DFT results

DFT-PBE predicts that W2Ta (Fmmm, No. 69) (-0.75% uniaxial deformation along [010]) has a unit-cell parameter a of 3.221 angstrom, a cell length b of 4.547 angstrom, a cell length c of 13.67 angstrom, a mass per unit volume of 18.20 g/cm3, an average nearest-neighbor distance ⟨d_NN⟩ of 2.754 angstrom and a shortest center-to-vertex distance in the Ta coordination polyhedron of 2.786 angstrom.

DFT-PBEsol gives HfSr3F10 (Pmmm, No. 47) (remark: doubtful) a hole conductivity effective mass (directional harmonic mean) of 2.916 mₑ.

DFT-PBEsol predicts that K3Cl2Br (I4/mmm, No. 139) has an E_form of -1.95 eV per atom.

SevenNet-l3i5+D3(BJ) (machine-learned potential) predicts that AlBe2N2Cl (P-6m2, No. 187) has an E_form of -1.01 eV per atom.

PBE+D3(BJ) predicts that ordered GaP0.2As0.8 (R3m, No. 160) has a calculated band gap E_g of 0.63 eV. As measured, GaP0.2As0.8 (alloy, F-43m) has a band gap of 1.62 eV (300 K).

optB88-vdW predicts that MoSTe (R3m, No. 160) (+2% uniaxial deformation along [1-100]) has a minimum optical phonon frequency ω_min at the Γ point (imaginary modes negative) of 150.2 cm⁻¹.

r²SCAN+D3(BJ) predicts that SI (Aea2, No. 41) (constrained to the SBr lattice) has a hole conductivity effective mass (directional harmonic mean) of 0.558 mₑ.

DFT-r2SCAN gives Al5PAs2Sb2 (Cm) (+1.2% uniaxial strain along [001]) (remark: doubtful) a hole conductivity effective mass (directional harmonic mean) of 0.346 mₑ.

vdW-DF predicts that GeWSe4 (P2/m) has a D(E) averaged from about 0.2 eV below to about 0.2 eV above E_F of 0.336 states/eV per atom.

PBE+D3(BJ) gives HfF2I2 (Cmmm, No. 65) (1.5 GPa) a d_max from F to its first coordination shell of 2.054 angstrom and a relative volume change of -5.304 %.

PET-OMAD-S (machine-learned potential) predicts that V4NbSi3 (I4/mcm, No. 140) has a Hill-averaged shear modulus G_H of 102.9 GPa, a VRH Young's modulus of 260.4 GPa, an elastic stiffness constant C11 of 384.9 GPa, an elastic stiffness constant C12 of 96.35 GPa, an elastic stiffness constant C13 of 100.2 GPa and an elastic stiffness constant C33 of 309.3 GPa.

SevenNet-0 (machine-learned potential) gives ordered K3OBr0.5I0.5 (P4/mmm, No. 123) a compression modulus of 20 GPa.

DFT (LDA) gives Sn2HfGeO8 (Cmm2, No. 35) a d_max from Ge to its first coordination shell of 1.918 angstrom.

GFN1-xTB (tight binding) predicts that AlB3N2As2 (P3m1) has an elastic stiffness constant C44 of 84.15 GPa.

PET-OMAD-S (machine-learned potential) predicts that In3Ga2SbN6 (P3m1) has a mean atomic volume of 14.5 Å3/atom.

MACE-MPA-0 (machine-learned potential) gives Fe2Pt3Ni3 (P4mm) a Hill-averaged shear modulus G_H of 97.03 GPa, a VRH Young's modulus of 254.4 GPa, an elastic stiffness constant C11 of 318.5 GPa, an elastic stiffness constant C12 of 171.4 GPa, an elastic stiffness constant C13 of 182.7 GPa and an elastic stiffness constant C33 of 307.1 GPa.

PET-OMat-S (machine-learned potential) gives AgTe (F-43m, No. 216) a mean atomic volume of 31.8 Å3/atom. As measured, AgTe (Pnma) has a volume of 25.74 Å³/atom (diffraction).

DFT-PBEsol gives Nb2TiVO8 (Cm) (-2.4% biaxial strain in the (001) plane) a mean atomic volume of 12.1 Å3/atom.

SevenNet-l3i5 (machine-learned potential) predicts that ordered ScIn0.5Ga0.5O3 (P-6m2, No. 187) (1.5 GPa) has a mean atomic volume of 12.3 Å3/atom.

PBE+U predicts that FeB4O7 (Cmcm, No. 63) has a maximum local spin moment of 3.760 μB.

PET-OMat-S (machine-learned potential) gives RuHfN2 (P-3m1, No. 164) a minimum optical phonon frequency ω_min at the Γ point (imaginary modes negative) of -364.3 cm⁻¹.

DFT-PBEsol predicts that Cd2Pt (Fm-3m, No. 225) has an average nearest-neighbor distance ⟨d_NN⟩ of 2.734 angstrom, a unit-cell parameter a of 6.313 angstrom and a ⟨d_NN⟩ (Cd site, 4-fold coordination) of 2.734 angstrom.

DFT-PBEsol gives ordered PbHf0.5Ti0.5O3 (I4/m, No. 87) (remark: doubtful) a hole conductivity effective mass (directional harmonic mean) of 0.657 mₑ.

rev-vdW-DF2 predicts that WHfS2Te2 (P-6m2) (-0.5% biaxial strain in the (0001) plane) has a mean atomic volume of 23.3 Å3/atom.